Simulation summary

ordered Ta₀.₅Nb₀.₅S₂ (space group P-6m2) | rVV10 | C33: 51.30 GPa | C44: 13.56 GPa
HfZrC2 (space group P4/mmm), on the lattice of HfTiC2 | PBEsol | C33: 820.0 GPa | C44: 180.3 GPa | νH: 0.247 | isotropic aggregate VP: 7.871 km s⁻¹ | vt (polycrystal): 4.560 km s⁻¹ | Debye characteristic temperature from elastic data: 674.3 K
Ba₂TiSnO₆ (space group P4/mmm) | PBE | C33: 264.6 GPa | C44: 102.8 GPa
V₂HfCN₂ (space group I4/mmm) | PBEsol | C33: 753.8 GPa | C44: 89.20 GPa | νH: 0.284 | isotropic aggregate VP: 7.352 km s⁻¹ | vt (polycrystal): 4.040 km s⁻¹ | Debye characteristic temperature from elastic data: 626.8 K
K₃Ta₂NbO₉ (space group P4/mmm) | r2SCAN | C33: 448.7 GPa | C44: 105.5 GPa
α-quartz SiO₂ | PBE+D3(BJ) | C33: 113.9 GPa | C44: 57.33 GPa | νH: 0.135 | isotropic aggregate VP: 6.107 km s⁻¹ | vt (polycrystal): 3.966 km s⁻¹ | Debye characteristic temperature from elastic data: 560.9 K; vs measured: C33 = 105.8 GPa (296 K, ultrasonic pulse-echo), C44 = 57.9 GPa (quartz, trigonal, single crystal), Poisson's ratio = 0.08 (α-quartz, isotropic average), longitudinal speed of sound = 5.73 km/s (quartz, natural), transverse speed of sound = 4.09 km/s (295 K, Voigt-Reuss-Hill average of measured elastic constants), Debye temperature = 560 K (quartz, single crystal, low-temperature limit)
w-AlN | PBEsol | C33: 355.5 GPa | C44: 111.7 GPa; vs measured: C33 = 389 GPa (wurtzite, 298 K), C44 = 124.6 GPa (single crystal, 300 K)
trigonal K₁.₅Na₀.₅SeO₄ | PBEsol | C33: 70.04 GPa | C44: 14.63 GPa | νH: 0.257 | isotropic aggregate VP: 4.122 km s⁻¹ | vt (polycrystal): 2.356 km s⁻¹ | Debye characteristic temperature from elastic data: 310.0 K
TiSiC₂ (space group P3m1) | PBEsol | C33: 361.1 GPa | C44: 45.62 GPa | νH: 0.317 | isotropic aggregate VP: 9.152 km s⁻¹ | vt (polycrystal): 4.742 km s⁻¹ | Debye characteristic temperature from elastic data: 698.0 K
K₄HI₃ (space group P4/mmm) | PBE+D3 | C33: 31.74 GPa | C44: 3.29 GPa
CaCd₂As₂ (space group P-3m1) | PBE | C33: 78.63 GPa | C44: 25.77 GPa | νH: 0.256 | isotropic aggregate VP: 3.990 km s⁻¹ | vt (polycrystal): 2.284 km s⁻¹ | Debye characteristic temperature from elastic data: 259.1 K
HgZn₅STe₅ (space group P3m1) | r2SCAN | C33: 102.8 GPa | C44: 18.61 GPa | νH: 0.309 | isotropic aggregate VP: 3.658 km s⁻¹ | vt (polycrystal): 1.921 km s⁻¹ | Debye characteristic temperature from elastic data: 210.4 K
trigonal Te (space group P3121) | optB88-vdW | C33: 62.76 GPa | C44: 30.41 GPa | νH: 0.249 | isotropic aggregate VP: 2.758 km s⁻¹ | vt (polycrystal): 1.594 km s⁻¹ | Debye characteristic temperature from elastic data: 159.9 K; vs measured: C33 = 72.2 GPa (trigonal, single crystal), C44 = 30.94 GPa (trigonal, single crystal, 298 K), Poisson's ratio = 0.33 (hexagonal), longitudinal speed of sound = 2610 m/s (hexagonal, 293 K), transverse speed of sound = 1.41 km/s (polycrystal, 98% dense, ultrasonic pulse-echo), Debye temperature = 153 K (low-temperature value)
Sc₂InN₃ (space group P-3m1) | PBE | C33: 366.2 GPa | C44: 91.28 GPa | νH: 0.246 | isotropic aggregate VP: 7.714 km s⁻¹ | vt (polycrystal): 4.479 km s⁻¹ | Debye characteristic temperature from elastic data: 646.8 K
CdZrN2 (space group R-3m) | PBE | C33: 257.0 GPa | C44: 19.55 GPa | νH: 0.351
BN (space group P-6m2) | GFN1-xTB (tight binding) | C33: 9.90 GPa | C44: 0.40 GPa | νH: 0.240; vs measured: BN (cubic, F-43m): Poisson's ratio = 0.15
CdZnTe2 (space group P-4m2) | PBE | C33: 56.58 GPa | C44: 23.43 GPa | νH: 0.310 | isotropic aggregate VP: 3.419 km s⁻¹ | vt (polycrystal): 1.792 km s⁻¹ | Debye characteristic temperature from elastic data: 186.1 K
ordered Cd₀.₅Hg₀.₅S (space group P-4m2) | r²SCAN+D3(BJ) | C33: 72.02 GPa | C44: 22.65 GPa | νH: 0.388 | isotropic aggregate VP: 3.655 km s⁻¹ | vt (polycrystal): 1.565 km s⁻¹ | Debye characteristic temperature from elastic data: 179.0 K
HfSiC₂ (space group P6₃mc) | PBEsol | C33: 267.7 GPa | C44: 30.37 GPa | harmonic mean of the directional hole effective masses: 0.382 m0
ordered MgSe₀.₅Te₀.₅ (space group R3m) | PBEsol | C33: 67.35 GPa | C44: 11.14 GPa | νH: 0.355 | isotropic aggregate VP: 4.047 km s⁻¹ | vt (polycrystal): 1.919 km s⁻¹ | Debye characteristic temperature from elastic data: 207.8 K
ordered Ga₀.₅Al₀.₅Sb (space group R3m) | PBEsol | C33: 103.9 GPa | C44: 26.55 GPa | νH: 0.261 | HV (empirical estimate): 4.535 GPa | isotropic aggregate VP: 4.354 km s⁻¹ | vt (polycrystal): 2.478 km s⁻¹; vs measured: Ga0.5Al0.5Sb (alloy, F-43m): Knoop hardness = 335 kgf/mm² (polycrystal)
wurtzite AlSb (space group P6₃mc), on the lattice of GaSb | PBEsol | C33: 116.2 GPa | C44: 22.90 GPa | νH: 0.289 | isotropic aggregate VP: 4.763 km s⁻¹ | vt (polycrystal): 2.592 km s⁻¹ | Debye characteristic temperature from elastic data: 280.0 K; vs measured: unstrained AlSb (F-43m): longitudinal speed of sound = 4.91 km/s, transverse speed of sound = 2.84 km/s; unstrained AlSb (zincblende, F-43m): Poisson's ratio = 0.33, Debye temperature = 292 K (300 K)
KYSi₂O₆ (space group P4/mmm), at 4 GPa | PBEsol | C33: 418.8 GPa | C44: 218.9 GPa
AgHF₂ (space group R-3m) | PBEsol | C33: 69.86 GPa | C44: 3.77 GPa